Calculated properties

| compound | space group | measured | method | bulk modulus [GPa] |
|---|---|---|---|---|
| VWO<sub>4</sub> | Pbcn | - | DFT-r2SCAN | 237 |
| CoPd<sub>5</sub>CuGaS<sub>2</sub> | I-4m2 | - | DFT-r2SCAN | 136 |
| Ca2Si | P4/nmm | - | DFT-r2SCAN | 36 |
| CuSiF<sub>6</sub> | P-1 | - | r2SCAN+U | 43 |
| Cd<sub>33</sub>Br<sub>64</sub> | R-3 | - | r2SCAN+rVV10 | 47 |
| As<sub>2</sub>Te<sub>3</sub> | I2<sub>1</sub>3 | As2Te3 (C2/m): bulk modulus = 24 GPa (powder, high-pressure X-ray diffraction) | DFT-r2SCAN | 1 |
| Co<sub>2</sub>FeSbO<sub>6</sub> | R3 | - | r2SCAN+U | 185 |
| BaFeAs<sub>2</sub> | Imm2 | - | DFT-r2SCAN | 53 |
| MnTiN2 | P2/c | - | DFT-r2SCAN | 194 |
| RuIr11 | P-3m1 | - | DFT-r2SCAN | 378 |
| Sc<sub>3</sub>Ge | I-4 | - | DFT-r2SCAN | 75 |
| wurtzite BP | - | BP (F-43m): bulk modulus = 173 GPa | DFT-r2SCAN | 170 |
| MgFe<sub>4</sub>O<sub>5</sub> | C2/m | Mg0.2Fe0.8O (alloy, NaCl-type cubic, Fm-3m): bulk modulus = 148 GPa (300 K, hydrostatic static compression) | r2SCAN+U | 168 |
| Nd<sub>2</sub>Cu<sub>3</sub>O<sub>6</sub> | C2/m | - | r2SCAN+U | 157 |
| Nb8Fe7IrSb8 | Imm2 | - | DFT-r2SCAN | 149 |
| CrXeF<sub>6</sub> | P2<sub>1</sub>/c | - | r2SCAN+U+rVV10 | 17 |
| TiNb2O3 | P4/mmm | - | DFT-r2SCAN | 250 |
| layered LiCrO<sub>2</sub> | R-3m | bulk modulus = 161 GPa | r2SCAN+U+rVV10 | 142 |
| Ca3Nb4O12F2 | R-3m | - | DFT-r2SCAN | 135 |
| Fe<sub>12</sub>ThO<sub>20</sub> | F23 | - | r2SCAN+U | 62 |
| HfTa<sub>2</sub>N<sub>4</sub>H<sub>2</sub> | P-3m1 | - | DFT-PBEsol | 109 |
| CoPd<sub>2</sub>Te<sub>2</sub> | C2 | - | DFT-r2SCAN | 76 |
| Mg2Cu3Si | P63/mmc | - | DFT-r2SCAN | 110 |
| BaU2O7 | I4/mmm | - | r2SCAN+U | 62 |
| Ti<sub>2</sub>CuBe<sub>3</sub> | P6<sub>3</sub>/mmc | - | DFT-r2SCAN | 135 |
| Ti<sub>4</sub>Mo<sub>2</sub>Mn<sub>7</sub> | R-3m | - | DFT-PBEsol | 240 |
| P<sub>2</sub>O<sub>5</sub> | Pmn2<sub>1</sub> | P2O5 (amorphous): bulk modulus = 24.8 GPa (293 K) | r2SCAN+rVV10 | 48 |
| V5O6 | P-1 | - | DFT-r2SCAN | 176 |
| CdGe<sub>2</sub>VO<sub>6</sub> | R3 | - | r2SCAN+U | 190 |
| ZrTiMn<sub>2</sub>Ge<sub>2</sub> | Amm2 | - | DFT-r2SCAN | 111 |
| TaAs<sub>3</sub> | C2/m | - | DFT-r2SCAN | 116 |
| FePO<sub>4</sub> | P-1 | FePO4 (P3121): bulk modulus = 24.2 GPa (high-pressure neutron powder diffraction) | r2SCAN+U | 76 |